Calculated properties

K2S2O7 (No. 5) by DFT (r2SCAN) => volume 16.6 Å³/atom; vs experiment: K2S2O7 (C2/c): volume = 14.95 Å³/atom (diffraction)
LuCdCCl (P-3m1) by r²SCAN+D4 => volume 18.8 Å³/atom
Mg2SrF6 (No. 162) by DFT (r2SCAN) => volume 13.6 Å³/atom
PdK2Se2 (No. 71) by DFT (r2SCAN) => volume 27.1 Å³/atom
monoclinic GaTe (C2/m) by r²SCAN+rVV10 => volume 30.4 Å³/atom; vs experiment: volume = 29.94 Å³/atom (diffraction)
Cs3CaF5 (Immm) by DFT (r2SCAN) => volume 23.0 Å³/atom
ZnNiC4N4 (No. 119) by DFT (r2SCAN) => volume 17.5 Å³/atom
MoSi2As2 (No. 160), no spin by hybrid DFT (HSE06) => volume 19.3 Å³/atom
D019 AlTi3 by DFT (r2SCAN) => volume 16.6 Å³/atom; vs experiment: volume = 16.72 Å³/atom (300 K, diffraction)
Na2CdZnF6 (R-3) by DFT (r2SCAN) => volume 13.5 Å³/atom
AuCu3-type Sn3Pr by DFT (PBEsol) => volume 26.3 Å³/atom; vs experiment: volume = 26.22 Å³/atom (diffraction)
ZnMg2F6 (No. 136) by DFT (r2SCAN) => volume 11.1 Å³/atom
Ga2InIr (No. 136) by DFT (r2SCAN) => volume 18.8 Å³/atom
In3Pd4Mg (No. 229) by DFT (PBEsol) => volume 16.7 Å³/atom
Rh3Sr2As (No. 166) by DFT (r2SCAN) => volume 18.9 Å³/atom
Ge23Si4 (No. 227) by r²SCAN+rVV10 => volume 22.1 Å³/atom
Zr3PdS6 (No. 157) by DFT (r2SCAN) => volume 21.8 Å³/atom
Na2AuSbTe4 (I-42m) by r²SCAN+rVV10 => volume 29.0 Å³/atom
BeNa2Cl4 (No. 7) by DFT (r2SCAN) => volume 23.2 Å³/atom
ZnBa2Br3Cl3 (No. 143) by r²SCAN+rVV10 => volume 27.1 Å³/atom
InYO3 (No. 161) by DFT (r2SCAN) => volume 13.6 Å³/atom; vs experiment: InYO3 (P63cm): volume = 13.86 Å³/atom (diffraction)
Ga3CuO5 (No. 187) by DFT (r2SCAN) => volume 10.7 Å³/atom
K2RhP2 (Cmcm), no spin by r²SCAN+rVV10 => volume 26.1 Å³/atom
Tm3ScTe6 (C2/m) by DFT (r2SCAN) => volume 32.6 Å³/atom